trigonal ordered GaP0.5As0.5 (P3m1), (0001)-plane biaxial strain: +0.8%
functional: GFN1-xTB (tight binding)
V/N: 23.5 Å³/atom

rhombohedral ordered ZnSe0.5Te0.5 (R3m)
functional: DFT (r2SCAN)
V/N: 25.4 Å³/atom

TlTaSe4 (P-6m2)
functional: r2SCAN+D3(BJ)
V/N: 24.2 Å³/atom

tetragonal MoCuKN2 (P-4m2), uniaxially strained by -1% along [100]
functional: SevenNet-l3i5 (machine-learned potential)
V/N: 16.6 Å³/atom

tetragonal Bi2O2Se (bismuth oxyselenide) (I4/mmm)
functional: DFT (PBEsol)
V/N: 18.8 Å³/atom
observed: volume 18.49 Å³/atom (diffraction)

L12 Pt3Ni
functional: SCAN
V/N: 13.8 Å³/atom

Hf2Zr3O10 (R-3m), at 8 GPa
functional: SevenNet-0 (machine-learned potential)
V/N: 10.8 Å³/atom

hexagonal Al3Hg (P-6m2)
functional: DFT (PBEsol)
V/N: 18.0 Å³/atom